First-principles data

r²SCAN+D3(BJ)-ATM predicts that Zn2GeO4 (I-42m) has a total (electronic + ionic) dielectric constant of 7.0. As measured, Zn2GeO4 (R-3) has a static permittivity of 7.02 (polycrystal, infrared dispersion analysis).
DFT-PBEsol predicts that Cs2SrCdCl6 (Fm-3m, no. 225) (remark: doubtful: two programs disagree under PBEsol) has a reciprocal of the direction-averaged inverse hole effective mass of 1.757 m0.
DFT-r2SCAN predicts that ordered Mg0.75Zn0.25O (Pm-3m, no. 221) ((001)-plane biaxial strain: +2%) has an atomic volume of 9.6 Å³ per atom.
PBEsol+DMFT gives YZrFeAl3 (R3m, no. 160) a maximum long-time d-shell magnetic moment in the paramagnetic phase of 1.398 Bohr magnetons, a largest unscreened (instantaneous) d-shell local moment of 2.164 Bohr magnetons and a mass enhancement m*/m of 1.796.